Simulation summary

[HSE] NaCaAlF6 (space group No. 188): calculated band gap = 9.22 eV
[r²SCAN+U] BeMnCrO4 (space group No. 14): density = 4.62 g/cm³
[r²SCAN] NdZn2Si2 (space group No. 139): density = 6.08 g/cm³, formation energy with respect to competing phases = 62 meV atom⁻¹, D(E_F) = 0.33 per eV per atom
[GGA-PBE] Fe2O3 (space group No. 12): net magnetic moment μ = 0.00 Bohr magnetons per atom; vs expt.: Fe2O3 (maghemite (γ)): saturation moment per atom = 0.472 μB (0 K)
[r²SCAN] Mn2IrPt (space group No. 123): density = 14.58 g/cm³, cohesive energy (E_coh) = 5.40 eV/atom, D(E_F) = 0.725 per eV per atom
[GGA-PBE] K3Eu2TaO6 (space group C2/m): density = 5.88 g/cm³, formation energy with respect to competing phases = 87 meV atom⁻¹, cohesive energy (E_coh) = 5.08 eV/atom
[r²SCAN] black dioptase (CuSiO3) (space group No. 148): density = 2.98 g/cm³, cohesive energy (E_coh) = 5.49 eV/atom
[HSE] RbGaCr2O8 (space group C2/m): calculated minimum direct band gap = 3.92 eV
[GGA-PBE] YOs2IrB2 (space group No. 65): bulk modulus B_0 = 254 GPa
[r²SCAN+U] CsMnPO4 (space group No. 148): net magnetic moment μ = 0.00 Bohr magnetons per atom
[r²SCAN] RbLaF4 (space group I41/amd): volume = 18.1 Å³/atom; vs expt.: RbLaF4 (Pnma): volume = 16.84 Å³/atom (295 K, diffraction)
[HSE] Lu2AgNbO6 (space group No. 58): E_f = -2.83 eV/atom